Computed values

[AM05] Sn2CdMgO6 (space group No. 146): calculated minimum direct band gap = 1.592 eV
[PBEsol+D3(BJ)] Al3GaZn2O8 (space group No. 8), +0.75% biaxial strain in the (001) plane: calculated band gap = 2.2 eV
[DFT (PBE)] GeSn2N4 (space group No. 122), at 8 GPa: calculated minimum direct band gap = 0.994 eV
[rev-vdW-DF2] 2H-SiC (space group No. 186), -0.75% uniaxial strain along [11-20]: directional harmonic mean hole mass ⟨1/mh*⟩⁻¹ = 0.702 m_0, E(ε) − E(0) = 0.887 meV per atom, tension-positive uniaxial stress = -3.637 GPa; vs observed: unstrained SiC (6H, P63mc): hole mass = 1 m_e
[PBE+U] PbLi8O6 (space group No. 148), on the lattice of Li8VO6: calculated minimum direct band gap = 3.474 eV
[DFT (r2SCAN)] TiO2 (space group P42/nmc), at 6 GPa: volume per atom = 9 A^3/atom; vs observed: TiO2 (P42/mnm) at ambient pressure: volume = 10.41 Å³/atom (diffraction)
[PET-OMat-S (machine-learned potential)] NiPtCo6Fe6 (space group No. 99), +1% biaxial strain in the (100) plane: volume per atom = 12 A^3/atom
[DFT (r2SCAN)] Zr2HfN3 (space group No. 164), +1% uniaxial strain along [11-20]: lattice parameter along the a axis = 3.169 Å, unit-cell parameter c = 16.38 Å, density = 9.332 g/cm³, mean NN distance = 2.270 Å, shortest N–neighbor distance in the first coordination shell = 2.254 Å, maximum first-shell N–neighbour separation r_max = 2.311 Å
[SevenNet-l3i5 (machine-learned potential)] Hf2Nb2CrC5 (space group R3m) (remark: without LO-TO splitting): top zone-centre optical mode = 683 1/cm
[DFT (PBEsol)] Si3C (space group No. 156): heat of formation = 0.3 eV per atom
[DFT (PBE)] ZnSe (space group P3m1), on the lattice of ZnS: effective mass of electrons = 0.12 m_0; vs observed: unstrained ZnSe (zincblende): electron mass = 0.17 m_e (density-of-states)
[revPBE] ZnCu2Ni (space group No. 123), +0.8% uniaxial strain along [110]: mean density of states in a window of roughly ±0.2 eV centred on EF = 0.288 states/eV per atom, avg. Fermi velocity vF = 6.292 10⁵ m/s
[DFT (PBE)] wurtzite CdTe: elastic tensor component C33 = 61.82 GPa, elastic tensor component C44 = 11.01 GPa, Poisson's ratio νH in the Hill approximation = 0.335, aggregate compressional wave velocity VP = 3.085 km s⁻¹, transverse elastic wave velocity in the polycrystal = 1.538 km s⁻¹, elastic-constant Debye temperature TD = 155.2 K; vs observed: CdTe (sphalerite, F-43m): Debye temperature = 164 K (0 K); CdTe (zincblende, F-43m): Poisson's ratio = 0.41, longitudinal speed of sound = 3.35 km/s, transverse speed of sound = 1.7 km/s (300 K)
[GLLB-SC] Sn3HfS7Se (space group No. 156): directional harmonic mean hole mass ⟨1/mh*⟩⁻¹ = 0.566 m_0
[DFT (PBE)] Ag4PdCoSn2 (space group Pm) (remark: doubtful: it relaxed to a cell whose proportions differ from the given one's by over 8%): mean density of states in a window of roughly ±0.2 eV centred on EF = 0.585 states/eV per atom, spin polarization P close to the Fermi level = -41.22 %, largest local magnetic moment (spin contribution) = 1.532 μB
[MACE-MPA-0 (machine-learned potential)] Al2ZnO4 (space group No. 62): volume per atom = 10 A^3/atom; vs observed: Al2ZnO4 (Fd-3m): volume = 9.44 Å³/atom (diffraction)
[DFT (r2SCAN)] Ba3SrZr2O8 (space group Amm2), +3% uniaxial strain along [001]: lattice parameter along the a axis = 5.871 Å, lattice constant b = 5.871 Å, unit-cell parameter c = 13.70 Å, density = 5.696 g/cm³, mean NN distance = 2.269 Å, shortest Ba–neighbor distance in the first coordination shell = 2.642 Å
[PET-OMAD-S (machine-learned potential)] B4AsSb3 (space group No. 38) (remark: without LO-TO splitting): top zone-centre optical mode = 659 1/cm
[optB86b-vdW] Ti2S3Se (space group No. 8) (remark: doubtful): mean density of states in a window of roughly ±0.2 eV centred on EF = 0.312 states/eV per atom
[DFT (PBEsol)] beta-Li3N (space group P63/mmc): minimum optical phonon frequency ω_min at the Γ point (imaginary modes negative) = 234.4 1/cm
[DFT (PBE)] AlGa2ScO6 (space group No. 146): static dielectric constant κ = 17
[MACE-MPA-0 (machine-learned potential)] Mo3TaN4 (space group No. 164): heat of formation = -0.5 eV per atom
[DFT (PBE)] ZnHgSeTe (space group No. 160): heat of formation = -0.3 eV per atom
[rev-vdW-DF2] PbCr2GeO6 (space group P4mm): volume per atom = 12 A^3/atom
[PBE0] zinc-blende BP: calculated minimum direct band gap = 5.077 eV; vs observed: BP (F-43m): smallest direct gap = 4.25 eV (film, photo- and electroreflectance)
[optB88-vdW] TiZrHf2N4 (space group No. 10), +2% biaxial strain in the (001) plane: mean density of states in a window of roughly ±0.2 eV centred on EF = 0.396 states/eV per atom
[WC] Ge2SbGaTe5 (space group No. 156), -0.5% biaxial strain in the (0001) plane: mean density of states in a window of roughly ±0.2 eV centred on EF = 0.311 states/eV per atom
[DFT (PBEsol)] BiNbLi2O6 (space group No. 146), +3% biaxial strain in the (0001) plane: lattice strain Δd/d0 of the (0001) planes = -0.926 %
[DFT (r2SCAN)] mullite-type Al4Bi2O9: directional harmonic mean hole mass ⟨1/mh*⟩⁻¹ = 1.897 m_0
[rSCAN] half-Heusler ZnLiAs (space group No. 216): minimum optical phonon frequency ω_min at the Γ point (imaginary modes negative) = 179.5 1/cm
[DFT (PBE)] Sn2CdZnO6 (space group No. 8): density = 6.002 g/cm³, mean NN distance = 2.053 Å, lattice parameter along the a axis = 11.67 Å, lattice constant b = 3.276 Å, unit-cell parameter c = 7.819 Å, cell angle beta (conventional cell) = 108.9 deg
[DFT (PBE)] NbSSe (space group No. 160) (remark: doubtful: it includes the strain energy of another functional's geometry): heat of formation = -0.9 eV per atom